trigonal AlAs₂In₅Sb₄ (P3m1, No. 156); PBEsol; arithmetic mean of the Voigt and Reuss shear moduli 21.84 GPa; aggregate Young's modulus Y (VRH) 56.78 GPa; c11 79.17 GPa; c12 33.60 GPa; c13 27.75 GPa; c33 89.21 GPa
cubic Rh₇W (Fm3̄m, No. 225); PET-MAD-S 1.6 (machine-learned potential); arithmetic mean of the Voigt and Reuss shear moduli 136.6 GPa; aggregate Young's modulus Y (VRH) 349.4 GPa; c11 393.2 GPa; c12 198.7 GPa; c44 171.5 GPa; VRH Poisson's ratio 0.279
TiNbC2 (P-6m2); PET-OMAD-S (machine-learned potential); arithmetic mean of the Voigt and Reuss shear moduli 79.24 GPa; aggregate Young's modulus Y (VRH) 211.4 GPa; VRH Poisson's ratio 0.334
akimotoite (MgO₃Si); PBEsol; arithmetic mean of the Voigt and Reuss shear moduli 125.8 GPa; aggregate Young's modulus Y (VRH) 312.5 GPa; c11 438.4 GPa; c12 147.2 GPa; c13 80.20 GPa; c33 352.1 GPa [experiment: shear modulus 132 GPa (akimotoite), C11 472 GPa (ilmenite, single crystal), C12 168 GPa (ilmenite structure, 298 K), C13 70 GPa (ilmenite, single crystal), C33 368 GPa (single crystal, Brillouin spectroscopy at room conditions); MgO3Si (phase not stated): Young's modulus 90 GPa (ceramic)]
orthorhombic BGaIn₂P₃Sb (Pmm2, No. 25); PBEsol; arithmetic mean of the Voigt and Reuss shear moduli 41.00 GPa; aggregate Young's modulus Y (VRH) 104.0 GPa; ω_max(Γ) of the simulation cell 587.2 cm⁻¹; ΔH_mix relative to In₂GaBSb₄ (Pmm2) and In₂GaBP₄ (Pmm2) 2.124 meV/atom; VRH Poisson's ratio 0.268; empirical-model Hv 6.191 GPa
NaLi2BiBr6 (R3); PET-OMat-S (machine-learned potential); arithmetic mean of the Voigt and Reuss shear moduli 7.93 GPa; aggregate Young's modulus Y (VRH) 20.73 GPa; c11 30.69 GPa; c12 13.01 GPa; c13 10.72 GPa; c33 30.75 GPa
trigonal AsB₃GaN₃ (P3m1, No. 156); HSE12s; arithmetic mean of the Voigt and Reuss shear moduli 142.9 GPa; aggregate Young's modulus Y (VRH) 356.9 GPa; c11 400.6 GPa; c12 170.0 GPa; c13 85.26 GPa; c33 672.3 GPa
cubic Fe (Fm3̄m, No. 225), under 2.5 GPa; PET-OMAD-S (machine-learned potential); arithmetic mean of the Voigt and Reuss shear moduli 204.0 GPa; aggregate Young's modulus Y (VRH) 503.3 GPa; c11 513.3 GPa; c12 215.2 GPa; c44 251.8 GPa; VRH Poisson's ratio 0.233 [experiment: Fe (Im-3m) at ambient pressure: Young's modulus 206 GPa (commercially pure); Fe (α) at ambient pressure: Poisson's ratio 0.29 (298 K, isotropic solid); Fe (α, Im-3m) at ambient pressure: shear modulus 82 GPa (293 K)]
tetragonal AgGa₂SbTe₂ (I4̄m2, No. 119); SevenNet-0 (machine-learned potential); arithmetic mean of the Voigt and Reuss shear moduli 12.91 GPa; aggregate Young's modulus Y (VRH) 34.77 GPa; c11 56.66 GPa; c12 22.93 GPa; c13 32.16 GPa; c33 53.98 GPa
tetragonal FePPt (P4/nmm, No. 129); SevenNet-l3i5 (machine-learned potential); arithmetic mean of the Voigt and Reuss shear moduli 38.32 GPa; aggregate Young's modulus Y (VRH) 109.3 GPa; c11 300.9 GPa; c12 164.4 GPa; c13 231.9 GPa; c33 488.6 GPa
K3Sr3P2Sb (P-62m); PBEsol; arithmetic mean of the Voigt and Reuss shear moduli 7.66 GPa; aggregate Young's modulus Y (VRH) 21.12 GPa; c11 37.91 GPa; c12 33.46 GPa; c13 15.72 GPa
trigonal CdP₂Sr₂ (P3m1, No. 156); PET-OMat-S (machine-learned potential); arithmetic mean of the Voigt and Reuss shear moduli 21.24 GPa; aggregate Young's modulus Y (VRH) 52.68 GPa; c11 77.79 GPa; c12 25.22 GPa; c13 22.12 GPa; c33 34.96 GPa
xenotime O₄PY; PET-OMAD-S (machine-learned potential); arithmetic mean of the Voigt and Reuss shear moduli 65.32 GPa; aggregate Young's modulus Y (VRH) 170.0 GPa; c11 262.3 GPa; c12 32.81 GPa; c13 94.13 GPa; c33 356.9 GPa
cubic BiC₂InY₆ (Fm3̄m, No. 225); MACE-MPA-0 (machine-learned potential); arithmetic mean of the Voigt and Reuss shear moduli 54.25 GPa; aggregate Young's modulus Y (VRH) 132.9 GPa; c11 154.1 GPa; c12 43.87 GPa; c44 53.68 GPa; ω_max(Γ) of the simulation cell 428.6 cm⁻¹
CuScCl4 (I-4); vdW-DF-cx; arithmetic mean of the Voigt and Reuss shear moduli 6.25 GPa; aggregate Young's modulus Y (VRH) 16.17 GPa; c11 17.25 GPa; c12 9.29 GPa; c13 11.42 GPa
tetragonal K₃RbS₂ (P4̄m2, No. 115); MACE-MPA-0 (machine-learned potential); arithmetic mean of the Voigt and Reuss shear moduli 9.02 GPa; aggregate Young's modulus Y (VRH) 22.88 GPa; c11 27.96 GPa; c12 13.34 GPa; c13 7.95 GPa; c33 33.53 GPa
CaPdZnGa (R3m); PET-OMAD-S (machine-learned potential); arithmetic mean of the Voigt and Reuss shear moduli 24.72 GPa; aggregate Young's modulus Y (VRH) 64.80 GPa; c11 136.4 GPa; c12 80.38 GPa; c13 27.32 GPa; c33 54.41 GPa
CaVMnP2 (I-4m2); MACE-MPA-0 (machine-learned potential) (remark: doubtful: it relaxed to a cell whose proportions differ from the given one's by over 8%); arithmetic mean of the Voigt and Reuss shear moduli 28.69 GPa; aggregate Young's modulus Y (VRH) 72.89 GPa; c11 113.7 GPa; c12 50.80 GPa; c13 37.99 GPa; c33 49.12 GPa
TiRuNi2 (P4/mmm); MACE-MPA-0 (machine-learned potential); arithmetic mean of the Voigt and Reuss shear moduli 88.84 GPa; aggregate Young's modulus Y (VRH) 230.8 GPa; c11 256.5 GPa; c12 174.4 GPa; c13 148.2 GPa; c33 267.7 GPa
MgCu2SiSe4 (I-42m); PET-OMat-S (machine-learned potential); arithmetic mean of the Voigt and Reuss shear moduli 24.60 GPa; aggregate Young's modulus Y (VRH) 65.03 GPa; c11 84.38 GPa; c12 52.86 GPa; c13 49.21 GPa; c33 76.95 GPa
SrMg2ZnGa (I4mm); PET-OMAD-S (machine-learned potential); arithmetic mean of the Voigt and Reuss shear moduli 16.59 GPa; aggregate Young's modulus Y (VRH) 43.62 GPa; c11 46.69 GPa; c12 35.26 GPa; c13 33.33 GPa; c33 56.44 GPa
tetragonal BiGa₂Sb (P4̄m2, No. 115); PET-OMAD-S (machine-learned potential); arithmetic mean of the Voigt and Reuss shear moduli 21.05 GPa; aggregate Young's modulus Y (VRH) 54.32 GPa; ω_max(Γ) of the simulation cell 200.8 cm⁻¹; ΔH_mix relative to GaSb (F4̄3m) and GaBi (F4̄3m) 6.535 meV/atom; VRH Poisson's ratio 0.290; aggregate compressional wave velocity VP 3.310 km s⁻¹
ScAlN2 (C2/m); r2SCAN; arithmetic mean of the Voigt and Reuss shear moduli 87.33 GPa; aggregate Young's modulus Y (VRH) 226.5 GPa; VRH Poisson's ratio 0.297; aggregate compressional wave velocity VP 9.180 km s⁻¹; aggregate shear-wave velocity VS 4.936 km s⁻¹
monoclinic As₂BaO₈Pt (C2/m, No. 12); PBEsol; arithmetic mean of the Voigt and Reuss shear moduli 29.93 GPa; aggregate Young's modulus Y (VRH) 77.34 GPa; VRH Poisson's ratio 0.292; aggregate compressional wave velocity VP 4.166 km s⁻¹; aggregate shear-wave velocity VS 2.258 km s⁻¹
orthorhombic LiPd₅ (Cmmm, No. 65); SevenNet-l3i5 (machine-learned potential); arithmetic mean of the Voigt and Reuss shear moduli 47.19 GPa; aggregate Young's modulus Y (VRH) 127.3 GPa; VRH Poisson's ratio 0.349; aggregate compressional wave velocity VP 4.544 km s⁻¹; aggregate shear-wave velocity VS 2.187 km s⁻¹; elastic Debye temperature θD 296.0 K
hexagonal CuHfP (P6̄m2, No. 187); MACE-MPA-0 (machine-learned potential); arithmetic mean of the Voigt and Reuss shear moduli 85.55 GPa; aggregate Young's modulus Y (VRH) 219.8 GPa; c11 288.1 GPa; c12 141.8 GPa; c13 106.6 GPa; c33 253.6 GPa
rocksalt CaSe; PET-OMAD-S (machine-learned potential); arithmetic mean of the Voigt and Reuss shear moduli 32.33 GPa; aggregate Young's modulus Y (VRH) 79.14 GPa; c11 111.3 GPa; c12 16.00 GPa; c44 24.83 GPa; ω_max(Γ) of the simulation cell 191.8 cm⁻¹
monoclinic BaO₃Se (P2₁/m, No. 11); r2SCAN; arithmetic mean of the Voigt and Reuss shear moduli 26.72 GPa; aggregate Young's modulus Y (VRH) 68.20 GPa; VRH Poisson's ratio 0.276; aggregate compressional wave velocity VP 4.146 km s⁻¹; aggregate shear-wave velocity VS 2.306 km s⁻¹
orthorhombic B₄TiY (Pmmm, No. 47), superlattice period 1 + 1; PET-OMat-S (machine-learned potential); arithmetic mean of the Voigt and Reuss shear moduli 177.2 GPa; aggregate Young's modulus Y (VRH) 403.5 GPa; VRH Poisson's ratio 0.138; aggregate compressional wave velocity VP 9.357 km s⁻¹; aggregate shear-wave velocity VS 6.062 km s⁻¹; elastic Debye temperature θD 909.2 K
orthorhombic CrMgO₄ (Cmcm, No. 63); PBEsol; arithmetic mean of the Voigt and Reuss shear moduli 44.04 GPa; aggregate Young's modulus Y (VRH) 108.5 GPa; VRH Poisson's ratio 0.231; aggregate compressional wave velocity VP 6.263 km s⁻¹; aggregate shear-wave velocity VS 3.703 km s⁻¹; elastic Debye temperature θD 532.1 K
monoclinic Cd₆S₃Se₂Te (C2/m, No. 12); PET-MAD-S 1.6 (machine-learned potential); arithmetic mean of the Voigt and Reuss shear moduli 29.49 GPa; aggregate Young's modulus Y (VRH) 77.21 GPa; VRH Poisson's ratio 0.309; aggregate compressional wave velocity VP 4.043 km s⁻¹; aggregate shear-wave velocity VS 2.125 km s⁻¹; elastic Debye temperature θD 251.1 K
hexagonal AlHfPd₂ (P6₃/mmc, No. 194); PET-OMAD-S (machine-learned potential); arithmetic mean of the Voigt and Reuss shear moduli 55.93 GPa; aggregate Young's modulus Y (VRH) 149.5 GPa; energy relative to the Fm3̄m phase -13.42 meV/atom; VRH Poisson's ratio 0.336; aggregate compressional wave velocity VP 4.646 km s⁻¹; aggregate shear-wave velocity VS 2.308 km s⁻¹